{"compound": "TiWGe2Si2", "space_group": "C2, #5", "method": "MS-B86bl", "mean atomic volume [Å3/atom]": 14.5}
{"compound": "yttrium gold silicide YAu2Si2", "space_group": "I4/mmm, #139", "method": "DFT-r2SCAN", "mean atomic volume [Å3/atom]": 18.4}
{"compound": "Ge2O3", "space_group": "R-3", "method": "DFT (LDA)", "mean atomic volume [Å3/atom]": 12.8}
{"compound": "Ti2NbC2Si", "space_group": "P63mc, #186", "method": "PET-OMAD-S (machine-learned potential)", "mean atomic volume [Å3/atom]": 12.1}
{"compound": "HfVW intermetallic", "space_group": "P4/nmm, #129", "method": "DFT-HSE06", "mean atomic volume [Å3/atom]": 17.0}
{"compound": "Cs2NaAsF6", "space_group": "Fm-3m, #225", "method": "SevenNet-l3i5 (machine-learned potential)", "mean atomic volume [Å3/atom]": 18.4}
{"compound": "LaZn2Al2", "space_group": "P4/mmm", "method": "DFT (LDA)", "mean atomic volume [Å3/atom]": 18.7, "expt.": "LaZn2Al2 (I4/mmm): volume = 20.29 Å³/atom (diffraction)"}
{"compound": "ZrCoZn intermetallic", "space_group": "Cmcm, #63", "system": "uniaxially strained by +1.6% along [001]", "method": "DFT-r2SCAN", "mean atomic volume [Å3/atom]": 15.3}
{"compound": "Ag4ZnCuAl2", "space_group": "Cmmm", "method": "DFT-r2SCAN", "mean atomic volume [Å3/atom]": 15.4}
{"compound": "ordered In0.25Al0.75As0.5Sb0.5", "space_group": "Pm, #6", "method": "DFT (LDA)", "mean atomic volume [Å3/atom]": 26.6}
{"compound": "Cu2SnS2Se", "space_group": "Imm2, #44", "method": "DFT-PBEsol", "mean atomic volume [Å3/atom]": 20.6}
{"compound": "HfTeHBr", "space_group": "R3m, #160", "method": "rVV10", "mean atomic volume [Å3/atom]": 21.3}